Simulation summary

B3LYP gives MgTiSiO5 [Cc] a calculated smallest direct gap of 4.991 eV.

HSE06 predicts that Lu4Cu4O4SSe3 [P4mm] has a calculated smallest direct gap of 2.450 eV.

r²SCAN gives cadmium cyanamide [R-3m] ((11-20) biaxial strain, ε = -0.8%) a calculated smallest direct gap of 2.763 eV.

HSE06 predicts that rocksaline MgMoN2 (P = 3 GPa) has a calculated smallest direct gap of 2.396 eV.

optB88-vdW predicts that KInW2O8 [P-3m1] (on the lattice of RbInW2O8) has a calculated smallest direct gap of 4.657 eV.

WC predicts that Sc2InAlN4 [R-3m] has a calculated smallest direct gap of 1.994 eV.

Experimentally, unstrained Ta2O5 (Amm2) has a band gap of 4.0 eV (powder, diffuse reflectance). HSE06 gives tantalum pentoxide [Cmmm] (under +3% shear between [001] and [100]) a calculated smallest direct gap of 4.262 eV.

r²SCAN predicts that lead metatantalate [P4/mmm] (uniaxial [001] strain of +2.25%) has a calculated smallest direct gap of 2.947 eV.

HSEsol gives Cd3ZnSTe3 [R3m] a calculated smallest direct gap of 1.021 eV.

DD-RSH-CAM predicts that Ba2Sc2O5 [C2/m] has a calculated smallest direct gap of 6.824 eV.

SCAN+rVV10 gives RbNa2TaSe4 [I-42m] (P = 8 GPa) a calculated smallest direct gap of 2.104 eV.

r²SCAN predicts that MgAg2SnSe4 [I-42m] has a calculated smallest direct gap of 0.467 eV.

Experiment gives unstrained CdGeAs2 (I-42d) a band gap of 0.53 eV. HISS gives cadmium germanium arsenide [I-42d] (same cell size and shape as ZnGeAs2) a calculated smallest direct gap of 1.661 eV.

N12-SX predicts that magnesium hafnate [R-3] has a calculated smallest direct gap of 6.927 eV.

RS-DDH gives strontium thiogallate [I422] a calculated smallest direct gap of 4.511 eV.

HSE06 predicts that InBiTe2 [R3m] has a calculated smallest direct gap of 0.671 eV.